AlGaInAs3 in P3m1, trigonal, (11-20) slab, 4.2 Å film by GGA-PBE → calculated smallest direct gap 1.800 eV
Mo2Te3S in Cm, sheet, 2 layers by r²SCAN (remark: doubtful) → electron affinity 4.65 eV
Ga3InSe2S2 in P3m1, trigonal, substitutional arsenic on the selenium site (site 2 of 2), 1 in 8 by PBE+D3(BJ) (remark: doubtful) → net spin moment of the cell 0.214 μB, largest spin moment on one atom 0.027 μB
NbTaN in P4/nmm, tetragonal, (100) slab, 6.3 Å film by GGA-PBEsol → work function 3.70 eV
TaTiSi2 in P-6m2, hexagonal, neutral tantalum-site vacancy, 36-atom cell by r²SCAN → density of states within about 0.4 eV of the Fermi level 0.480 states/eV per atom
CdZnSn2O6 in R3, In substituting for Sn (site 2 of 2), 1 in 8 by GGA-PBE → lattice constant a 5.489 Å, lattice constant c 14.66 Å, mean distance from the doped site to its 6 nearest neighbours 2.202 Å, change in volume per atom 0.129 %
VMoB4 in Pmmm, neutral V-on-Mo antisite, 24-atom cell, from the pure elements by DFT-LDA (remark: doubtful: it includes the strain energy of another functional's geometry) → formation energy -1.35 eV
diaspore-type HGaO2, substitutional lead on the gallium site, 12.5% Pb by GGA-PBEsol → calculated widest gap near the Fermi level 1.702 eV, calculated gap between filled and empty levels 0.000 eV [observed: HGaO2 (Pnma): band gap = 5.27 eV (film)]
NiCoTi2Si8 in Cmmm, orthorhombic, neutral silicon-on-titanium antisite, 24-atom cell by DFT-LDA → density of states within about 0.4 eV of the Fermi level 0.425 states/eV per atom
TiGeO4 in C2/c, monoclinic, substitutional niobium on the titanium site, 1 in 4 by MS2 → net spin moment of the cell 1 μB, largest spin moment on one atom 0.427 μB
SnGeO2 in P4/nmm, tetragonal, substitutional fluorine on the oxygen site (next to 4 Ge), 1 in 16 by rVV10 → calculated widest gap near the Fermi level 0.864 eV, calculated gap between filled and empty levels 0.000 eV
Nb2PdO3S3 in Cm, monoclinic, nanosheet, 2 layers by PBE+D3(BJ) (remark: doubtful) → work function 5.43 eV